Simulation summary

tetragonal diplatinum silicide by PBEsol => electrical resistivity at 300 K 4.2 μΩ·cm; vs experiment: Pt2Si (I4/mmm): resistivity = 35.2 μΩ cm (film, 295 K, four-point probe)
AlB2-type magnesium diboride, uniaxial strain ∥ [0001]: -1.6% by PBEsol => electrical resistivity at 300 K 5.3 μΩ·cm; vs experiment: unstrained MgB2 (P6/mmm): resistivity = 9.6 μΩ cm (polycrystal, 300 K)
aluminum by r2SCAN => electrical resistivity at 300 K 2.1 μΩ·cm; vs experiment: resistivity = 2.82 μΩ cm (fcc, 293 K)
damiaoite (In$_2$Pt) by PBEsol => electrical resistivity at 300 K 5.6 μΩ·cm
CaF2-type nickel disilicide, at a pressure of 5 GPa by PBEsol => electrical resistivity at 300 K 11.1 μΩ·cm; vs experiment: NiSi2 (Fm-3m) at ambient pressure: resistivity = 50 μΩ cm (approximate)
bcc tantalum, +1% (001) biaxial strain, out-of-plane dimension fixed by r2SCAN => electrical resistivity at 300 K 15.7 μΩ·cm; vs experiment: unstrained Ta (Im-3m): resistivity = 12.5 μΩ cm
titanium nitride by PBEsol => electrical resistivity at 300 K 14.2 μΩ·cm; vs experiment: resistivity = 25 μΩ cm (bulk)
Co$_6$TaTi (P$\bar{6}$m2) by PBEsol => electrical resistivity at 300 K 18.9 μΩ·cm